First-principles data

Task: estimate the r²SCAN result for tetragonal Ta-Mn-Ni-Rh compound TaMnNiRh (space group #119) (-0.75% strain applied along the [001] axis).
Answer: net magnetic moment μ 0.00 Bohr magnetons per atom

Q: What does HSE give for rhombohedral calcium ruthenium oxide Ca4RuO6 (space group #167) ([0001] axis strained by -2.4%, remaining dimensions unchanged)?
A: The net magnetic moment μ is 0.18 Bohr magnetons per atom.

Task: estimate the GGA-PBEsol result for Fe7Al (space group Fm-3m).
Answer: net magnetic moment μ 1.83 Bohr magnetons per atom

Q: What does GGA-PBEsol give for monoclinic Pd-Ni compound Pd3Ni7 (space group #12)?
A: The net magnetic moment μ is 0.57 Bohr magnetons per atom.

Task: estimate the HLE17 result for rhombohedral sodium iron bismuth oxide NaFe2BiO6 (space group #146) (magnetic moments reversed on every other (0001) plane).
Answer: net magnetic moment μ 0.20 Bohr magnetons per atom

Task: estimate the GGA-PBEsol result for Fe4AuGeC2 (space group P-6m2).
Answer: net magnetic moment μ 0.62 Bohr magnetons per atom

Task: estimate the GGA-PBEsol result for rhombohedral nickel manganese titanium oxide NiMn2TiO6 (space group #146).
Answer: net magnetic moment μ 0.60 Bohr magnetons per atom

Q: What does HSE give for tetragonal calcium ruthenium oxide CaRuO4 (space group #141) (-3% equibiaxial strain in (001))?
A: The net magnetic moment μ is 0.00 Bohr magnetons per atom.

Task: estimate the rMS-RPBEl result for cubic Ta-Ir-Co-Zn compound TaIrCoZn (space group #216).
Answer: net magnetic moment μ 0.25 Bohr magnetons per atom

Task: estimate the TASK result for tetragonal potassium manganese arsenide KMnAs (space group #129) (lattice fixed to that of BaMnAs).
Answer: net magnetic moment μ 1.46 Bohr magnetons per atom

Q: What does r²SCANh give for orthorhombic NiTeMoO6 (space group #18) (remark: not the ground state)?
A: The net magnetic moment μ is 0.22 Bohr magnetons per atom.

Q: What does GGA-PBEsol give for tetragonal Co-Pt-Ni compound CoPt2Ni9 (space group #123) ([100] axis strained by +1.6%, remaining dimensions unchanged)?
A: The net magnetic moment μ is 0.68 Bohr magnetons per atom.

Task: estimate the optB88-vdW result for FeTi2Ga2 (space group P4/mbm).
Answer: net magnetic moment μ 0.16 Bohr magnetons per atom

Q: What does r²SCAN give for trigonal praseodymium oxysulphide (Pr2O2S) (space group #164) (+0.5% equibiaxial strain in (11-20))?
A: The net magnetic moment μ is 0.80 Bohr magnetons per atom.

Q: What does LAK give for Co (space group Pm-3n)?
A: The net magnetic moment μ is 1.89 Bohr magnetons per atom.
In the lab, Co (fcc) shows a saturation moment per atom of 1.75 μB (extrapolated from high-temperature measurements on pure Co, magnetization).

Task: estimate the r²SCAN+rVV10 result for orthorhombic Pb3ZrTiRuO9 (space group #38) (+1.2% equibiaxial strain in (100)).
Answer: net magnetic moment μ 0.13 Bohr magnetons per atom

Q: What does SCAN+rVV10 give for rhombohedral FeCl2F6 (space group #148)?
A: The net magnetic moment μ is 0.22 Bohr magnetons per atom.

Task: estimate the HSE result for cubic V-Co compound VCo (space group #221) (-1.5% strain applied along the [111] axis).
Answer: net magnetic moment μ 1.01 Bohr magnetons per atom

Task: estimate the WC result for cubic Zr-Ti-Co compound ZrTiCo2 (space group #225) (under biaxial strain of -2.4% in the (111) plane, other dimensions fixed).
Answer: net magnetic moment μ 0.33 Bohr magnetons per atom

Task: estimate the r²SCAN result for rhombohedral Eu3HgSTe3 (space group #160).
Answer: net magnetic moment μ 2.62 Bohr magnetons per atom

Task: estimate the r²SCAN result for γ-manganous sulfide (at p = 4.5 GPa) (remark: not the ground state).
Answer: net magnetic moment μ 2.50 Bohr magnetons per atom

Task: estimate the HSE result for rhombohedral Mg-Y-Ni compound MgY2Ni9 (space group #160) (under biaxial strain of +1.5% in the (10-10) plane, other dimensions fixed).
Answer: net magnetic moment μ 0.27 Bohr magnetons per atom

Task: estimate the DFT-LDA result for monoclinic vanadium platinum sulfide VPtS4 (space group #8) (spin-parallel state).
Answer: net magnetic moment μ 0.14 Bohr magnetons per atom

Task: estimate the r²SCAN result for rhombohedral manganese aluminum hafnium oxide MnAl2HfO6 (space group #146) (remark: not the ground state).
Answer: net magnetic moment μ 0.50 Bohr magnetons per atom

Task: estimate the rSCAN result for tetragonal Mo-Co-Ga compound MoCo4Ga3 (space group #139).
Answer: net magnetic moment μ 0.42 Bohr magnetons per atom

Task: estimate the AM05 result for rhombohedral tantalum chromium carbide Ta4Cr3C7 (space group #146) (120° spin configuration).
Answer: net magnetic moment μ 0.00 Bohr magnetons per atom

Q: What does GGA-PBEsol give for NiVO4 (space group P2/c) (-0.75% uniaxial strain along [010])?
A: The net magnetic moment μ is 0.15 Bohr magnetons per atom.

Task: estimate the MVS result for Ti5MoFe6 (space group Immm) (remark: doubtful).
Answer: net magnetic moment μ 0.41 Bohr magnetons per atom

Q: What does r²SCAN give for orthorhombic Ir-Co-Pt-Al compound Ir2Co3PtAl2 (space group #47) (-0.5% equibiaxial strain in (001))?
A: The net magnetic moment μ is 0.82 Bohr magnetons per atom.

Task: estimate the GGA-PBEsol result for tetragonal iron indium nitride Fe7InN2 (space group #123).
Answer: net magnetic moment μ 1.21 Bohr magnetons per atom

Q: What does vdW-DF2 give for orthorhombic Co-Pt compound CoPt2 (space group #71) (moments alternating up-down-up-down)?
A: The net magnetic moment μ is 0.00 Bohr magnetons per atom.

Task: estimate the GGA-PBEsol result for FeCo2Sn (space group P4/mmm) (+0.8% biaxial strain in the (001) plane).
Answer: net magnetic moment μ 1.32 Bohr magnetons per atom
Experiment gives FeCo2Sn (Fm-3m) a saturation moment per atom of 1.295 μB (film, 5 K, magnetometry).